{"compound": "Ti3Zn2Cd", "space_group": "Cmmm", "method": "MACE-MPA-0 (machine-learned potential)", "polycrystalline shear modulus in the Voigt-Reuss-Hill approximation [GPa]": 48.15, "aggregate Young's modulus Y (VRH) [GPa]": 126.3, "isotropic Poisson ratio (VRH)": 0.311, "polycrystalline P-wave velocity [km/s]": 5.223, "isotropic aggregate VS [km/s]": 2.734, "Debye temperature from elastic wave velocities [K]": 356.8}
{"compound": "ordered Cd0.2Mg0.6Zn0.2S0.4Te0.6", "space_group": "Cm", "system": "ε_biax = -2.4% in the (001) plane", "method": "HSE06", "theoretical E_gap [eV]": 2.1}
{"compound": "Y3AgAu2Cu3In3", "space_group": "Imm2", "method": "SOGGA", "density of states within about 0.4 eV of the Fermi energy [states/eV per atom]": 0.371, "ΔE_mix vs. F-43m YAgCuIn and F-43m YAuCuIn [meV per atom]": -0.254}
{"compound": "MgGeP2", "space_group": "P-4m2", "method": "SCAN", "theoretical E_gap [eV]": 0.5, "lab value": "MgGeP2 (sphalerite, F-43m): band gap = 2.0 eV"}
{"compound": "ordered Ta0.5Nb0.5Mo2", "space_group": "P-3m1", "method": "PBEsol", "density of states within about 0.2 eV of the Fermi energy [states/eV per atom]": 0.474, "polycrystalline shear modulus in the Voigt-Reuss-Hill approximation [GPa]": 102.8, "aggregate Young's modulus Y (VRH) [GPa]": 271.4, "C11 [GPa]": 390.6, "C12 [GPa]": 174.2, "C13 [GPa]": 198.8}
{"compound": "Fr5HBr4", "space_group": "I4/m", "method": "r2SCAN", "remark": "doubtful", "orientationally averaged effective hole mass (harmonic average) [m_e]": 2.963}
{"compound": "Ta8CuRuRh2", "space_group": "I4/mmm", "method": "LDA", "atomic volume [Å³/atom]": 16}
{"compound": "Ge9C", "space_group": "R3m", "method": "GFN1-xTB (tight binding)", "atomic volume [Å³/atom]": 22}
{"compound": "La2CuAuZn4Ge2", "space_group": "Amm2", "method": "GAM", "atomic volume [Å³/atom]": 21}
{"compound": "In6N3S2O", "space_group": "C2/m", "method": "PBEsol", "remark": "without LO-TO splitting", "highest optical phonon frequency at Γ [cm-1]": 346}
{"compound": "cubic antiperovskite Ca3GeO", "space_group": "Pm-3m", "method": "PBEsol", "atomic volume [Å³/atom]": 20, "lab value": "volume = 21.14 Å³/atom (diffraction)"}
{"compound": "alpha-quartz SiO2", "space_group": "P3221", "system": "-2% biaxial strain in the (0001) plane", "method": "DD-PBE0", "theoretical E_gap [eV]": 10.4, "lab value": "unstrained SiO2 (quartz, P3121): band gap = 9.0 eV (approximate)"}
{"compound": "bismuth oxyselenide", "space_group": "I4/mmm", "method": "r2SCAN", "lattice parameter along the a axis [Å]": 3.896, "c lattice constant [Å]": 12.29, "calculated density [g/cm^3]": 9.416, "mean nearest-neighbour distance [Å]": 2.516, "lab value": "a = 3.89 Å (body-centred tetragonal layered, X-ray diffraction)"}
{"compound": "Zr2GaC", "space_group": "R-3m", "method": "N12", "formation energy [eV per atom]": -0.8}
{"compound": "PtN2O2", "space_group": "R-3m", "method": "HSE06+D3", "lowest Γ-point phonon frequency excluding acoustic modes (imaginary reported as negative) [cm-1]": 48.31}
{"compound": "CaGe2Te3", "space_group": "Immm", "method": "PBEsol", "orientationally averaged effective hole mass (harmonic average) [m_e]": 0.093}
{"compound": "HgSnSe", "space_group": "P3m1", "method": "PBEsol", "lattice parameter along the a axis [Å]": 4.117, "c lattice constant [Å]": 5.340, "calculated density [g/cm^3]": 8.437, "mean nearest-neighbour distance [Å]": 2.907, "mean interatomic distance between mercury and its 6 nearest neighbouring atoms [Å]": 3.037}
{"compound": "scandium tantalate", "space_group": "C2/c", "method": "PET-OMat-S+D3(BJ) (machine-learned potential)", "atomic volume [Å³/atom]": 11}
{"compound": "Ga5BSb6", "space_group": "Pmm2", "method": "PBEsol", "theoretical E_gap [eV]": 0.0}
{"compound": "Zn2Co2N", "space_group": "P4/mmm", "method": "HSE06", "density of states within about 0.4 eV of the Fermi energy [states/eV per atom]": 0.215, "spin polarization ratio near the Fermi energy [%]": -26.35, "highest spin moment of any atom [μ_B]": 1.181}
{"compound": "Sr3SeTe2", "space_group": "Immm", "method": "r2SCAN", "lattice parameter along the a axis [Å]": 4.626, "b-axis lattice constant [Å]": 6.584, "c lattice constant [Å]": 13.94, "calculated density [g/cm^3]": 4.668, "mean nearest-neighbour distance [Å]": 3.236, "mean interatomic distance between strontium and its 6 nearest neighbouring atoms [Å]": 3.285}
{"compound": "ZrRh2Li", "space_group": "P4/mmm", "system": "applied [110]–[001] shear of +2.4%", "method": "r2SCAN", "mean nearest-neighbour distance [Å]": 2.681, "shortest Zr nearest-neighbour distance [Å]": 2.681, "longest Zr bond length in the first coordination shell [Å]": 2.945}
{"compound": "Cs4BeSb2", "space_group": "R-3m", "method": "HSE06", "remark": "without LO-TO splitting", "highest optical phonon frequency at Γ [cm-1]": 704}
{"compound": "ordered RbMg0.5Zn0.5F3", "space_group": "Fm-3m", "method": "PBEsol", "remark": "doubtful", "orientationally averaged effective hole mass (harmonic average) [m_e]": 4.994}